First-principles data

Ga<sub>3</sub>In<sub>4</sub>As<sub>4</sub>Sb<sub>3</sub> (space group R3m) ((0001)-plane biaxial strain: -1%) was studied in DFT (r2SCAN), where its a-axis length equals 4.287 Å, its unit cell dimension c equals 74.52 Å, its ρ equals 5.600 g/cc, its mean distance to the closest neighbouring atom equals 2.558 Å, its shortest In–neighbor distance in the first coordination shell equals 2.633 Å and its longest In–neighbour distance in the first coordination sphere equals 2.834 Å.
Within hybrid DFT (HSE06), antimony(III) oxide (space group P6<sub>3</sub>mc) (under 4 GPa pressure) is found to have an a-axis length of 7.355 Å, a unit cell dimension c of 5.629 Å, a ρ of 7.343 g/cc, a mean distance to the closest neighbouring atom of 2.068 Å, a shortest Sb–neighbor distance in the first coordination shell of 1.979 Å and a longest Sb–neighbour distance in the first coordination sphere of 2.180 Å. In the lab, Sb2O3 (valentinite, Pccn) at ambient pressure shows a density of 5.76 g/cm³ (298 K).
monoclinic scandium oxyfluoride (space group P2<sub>1</sub>/c) ((001)-plane biaxial strain: -1%) was studied in DFT (r2SCAN), where its a-axis length equals 5.131 Å, its b lattice parameter equals 5.107 Å, its unit cell dimension c equals 5.280 Å, its ρ equals 3.888 g/cc, its mean distance to the closest neighbouring atom equals 2.083 Å and its shortest F–neighbor distance in the first coordination shell equals 2.123 Å. Measurements on ScOF (P21/c) find a = 5.167, b = 5.147, c = 5.248 Å (experimental cell quoted from Mater. Res. Bull. 14, on the paper's own axes).
Within DFT (r2SCAN), In<sub>5</sub>N<sub>3</sub>As<sub>2</sub> (space group I4/mmm) (under 3 GPa pressure) is found to have an a-axis length of 3.570 Å, a unit cell dimension c of 26.78 Å, a ρ of 7.454 g/cc, a mean distance to the closest neighbouring atom of 2.323 Å, a shortest N–neighbor distance in the first coordination shell of 2.178 Å and a longest N–neighbour distance in the first coordination sphere of 2.524 Å.
Cd<sub>3</sub>HgZn<sub>4</sub>Se<sub>8</sub> (space group R3m) (under 1.5 GPa pressure) was studied in DFT (r2SCAN), where its a-axis length equals 4.126 Å, its unit cell dimension c equals 81.95 Å, its ρ equals 5.901 g/cc, its mean distance to the closest neighbouring atom equals 2.494 Å, its shortest Cd–neighbor distance in the first coordination shell equals 2.597 Å and its longest Cd–neighbour distance in the first coordination sphere equals 2.627 Å.
Np (space group P4/nmm) (+3% biaxial strain in the (001) plane) was studied in DFT (r2SCAN), where its a-axis length equals 4.708 Å, its unit cell dimension c equals 3.371 Å, its ρ equals 21.08 g/cc, its mean distance to the closest neighbouring atom equals 2.566 Å, its shortest Np–neighbor distance in the first coordination shell equals 2.566 Å and its longest Np–neighbour distance in the first coordination sphere equals 2.566 Å. When unstrained Np (β (Ad), P4/nmm) is measured, a = 4.9, c = 3.39 Å (form stable at 278-540 C). When unstrained Np (β, tetragonal, P4/nmm) is measured, the density is 19.36 g/cm³ (phase stable 553-850 K).
MgHgGe<sub>2</sub>P<sub>4</sub> (space group I-4) (uniaxial [001] strain of -2.4%) was studied in hybrid DFT (HSE06), where its a-axis length equals 5.777 Å, its unit cell dimension c equals 10.51 Å, its ρ equals 4.678 g/cc, its mean distance to the closest neighbouring atom equals 2.378 Å, its shortest P–neighbor distance in the first coordination shell equals 2.322 Å and its longest P–neighbour distance in the first coordination sphere equals 2.563 Å.
Within r²SCAN+rVV10, Ge3C (space group Imm2) is found to have an a-axis length of 3.568 Å, a b lattice parameter of 12.01 Å, a unit cell dimension c of 6.295 Å, a ρ of 5.659 g/cc and a mean distance to the closest neighbouring atom of 2.019 Å.
Within DFT (r2SCAN), rock-salt indium(III) antimonide (space group Fm-3m) is found to have an a-axis length of 6.085 Å, a ρ of 6.976 g/cc and a mean distance to the closest neighbouring atom of 3.042 Å. In the lab, InSb (F-43m) shows a density of 5.78 g/cm³ (300 K).
BaSr<sub>3</sub>O<sub>3</sub> (space group Imm2) ((001)-plane biaxial strain: +0.5%) was studied in hybrid DFT (HSE06), where its a-axis length equals 8.192 Å, its b lattice parameter equals 8.273 Å, its unit cell dimension c equals 11.47 Å, its ρ equals 3.831 g/cc, its mean distance to the closest neighbouring atom equals 2.442 Å and its shortest Sr–neighbor distance in the first coordination shell equals 2.400 Å.
Within DFT (r2SCAN), ZrTi<sub>4</sub>Ir (space group C2/m) is found to have an a-axis length of 9.813 Å, a b lattice parameter of 4.527 Å, a unit cell dimension c of 5.583 Å, a ρ of 7.602 g/cc, a mean distance to the closest neighbouring atom of 2.662 Å and a β (conventional cell) of 123.2 deg.
Within DFT (r2SCAN), Zr<sub>4</sub>P<sub>3</sub>O (space group Cmmm) is found to have an a-axis length of 7.269 Å, a b lattice parameter of 10.25 Å, a unit cell dimension c of 3.638 Å, a ρ of 5.804 g/cc, a mean distance to the closest neighbouring atom of 2.501 Å and a shortest O–neighbor distance in the first coordination shell of 2.408 Å.
gamma-Nb4N3 (space group I4/mmm) (-0.75% uniaxial strain along [110]) was studied in DFT (r2SCAN), where its a-axis length equals 4.385 Å, its unit cell dimension c equals 8.625 Å, its ρ equals 8.284 g/cc, its mean distance to the closest neighbouring atom equals 2.172 Å, its shortest Nb–neighbor distance in the first coordination shell equals 2.156 Å and its longest Nb–neighbour distance in the first coordination sphere equals 2.237 Å. When unstrained Nb4N3 (γ, I4/mmm) is measured, a = 4.386, c = 8.683 Å. When unstrained NbN0.75 (alloy, tetragonal, I4/mmm) is measured, the density is 8.32 g/cm³ (300 K, 42.9 at.% N).
Within DFT (r2SCAN), Ru<sub>6</sub>Cu<sub>2</sub>IrCo<sub>6</sub> (space group Cm) (uniaxial [001] strain of +0.8%) (remark: not the ground state) is found to have an a-axis length of 4.550 Å, a b lattice parameter of 7.865 Å, a unit cell dimension c of 10.76 Å, a ρ of 11.15 g/cc, a mean distance to the closest neighbouring atom of 2.577 Å and a shortest Co–neighbor distance in the first coordination shell of 2.553 Å.
TaNbB<sub>3</sub> (space group Amm2) was studied in DFT (r2SCAN), where its a-axis length equals 3.121 Å, its b lattice parameter equals 3.302 Å, its unit cell dimension c equals 19.45 Å, its ρ equals 10.15 g/cc, its mean distance to the closest neighbouring atom equals 2.046 Å and its shortest Nb–neighbor distance in the first coordination shell equals 2.364 Å.
SiI<sub>3</sub>At (space group Pmn2<sub>1</sub>) (under 6 GPa pressure) was studied in HSE06+D3, where its a-axis length equals 7.710 Å, its b lattice parameter equals 6.641 Å, its unit cell dimension c equals 6.325 Å, its ρ equals 6.346 g/cc, its mean distance to the closest neighbouring atom equals 2.420 Å and its shortest Si–neighbor distance in the first coordination shell equals 2.400 Å.
Within DFT (r2SCAN), AuO (space group P21/c) (remark: doubtful) is found to have an a-axis length of 5.907 Å and a mean distance to the closest neighbouring atom of 2.018 Å.
Within DFT (r2SCAN), Sn<sub>2</sub>Si<sub>4</sub>C<sub>3</sub>Ge<sub>3</sub> (space group Pmm2) ((010)-plane biaxial strain: -2%) is found to have an a-axis length of 3.578 Å, a b lattice parameter of 11.21 Å, a unit cell dimension c of 5.015 Å, a ρ of 4.983 g/cc, a mean distance to the closest neighbouring atom of 2.105 Å and a shortest Sn–neighbor distance in the first coordination shell of 2.219 Å.
Within DFT (r2SCAN), Ba<sub>5</sub>Bi<sub>4</sub> (space group Cmce) (under 0.5 GPa pressure) is found to have an a-axis length of 18.06 Å, a b lattice parameter of 9.210 Å, a unit cell dimension c of 9.252 Å, a ρ of 6.571 g/cc, a mean distance to the closest neighbouring atom of 3.441 Å and a shortest Bi–neighbor distance in the first coordination shell of 3.069 Å.
A two-dimensional (2D) nanosheet of MoSSe was studied in DFT (r2SCAN), where its a-axis length equals 3.250 Å, its mean distance to the closest neighbouring atom equals 2.451 Å and its z<sub>max</sub> − z<sub>min</sub> of the atomic positions equals 3.209 Å.
Zr<sub>6</sub>FeSb<sub>2</sub> (space group P-62m) was studied in DFT (r2SCAN), where its a-axis length equals 7.816 Å, its unit cell dimension c equals 3.614 Å, its ρ equals 7.354 g/cc and its mean distance to the closest neighbouring atom equals 2.818 Å. Experiment gives it a = 7.756, c = 3.658 Å (polycrystal, powder X-ray diffraction).
Within rVV10, C<sub>8</sub>H<sub>22</sub>N<sub>2</sub>O<sub>20</sub> (space group P-1) (under 1.5 GPa pressure) (remark: doubtful: the cell's symmetry or starting geometry may have kept it from a lower structure) is found to have an a-axis length of 5.840 Å, a b lattice parameter of 7.042 Å, a unit cell dimension c of 10.30 Å, a ρ of 1.864 g/cc, a mean distance to the closest neighbouring atom of 1.137 Å and a shortest C–neighbor distance in the first coordination shell of 1.243 Å. As measured, C8H22N2O20 (P-1) has a = 6.237, b = 7.194, c = 10.475 Å (single crystal, 100 K, single-crystal X-ray diffraction, on the paper's own axes).
Within hybrid DFT (HSE06), Mg<sub>4</sub>SnSiO<sub>8</sub> (space group P3m1) is found to have an a-axis length of 6.030 Å, a unit cell dimension c of 5.010 Å, a ρ of 3.916 g/cc and a mean distance to the closest neighbouring atom of 1.854 Å.
Within DFT (r2SCAN), Sn<sub>4</sub>S<sub>3</sub>Te (space group Cmmm) (under 4 GPa pressure) is found to have an a-axis length of 8.205 Å, a b lattice parameter of 11.65 Å, a unit cell dimension c of 4.138 Å, a ρ of 5.864 g/cc, a mean distance to the closest neighbouring atom of 2.862 Å and a shortest Te–neighbor distance in the first coordination shell of 3.012 Å.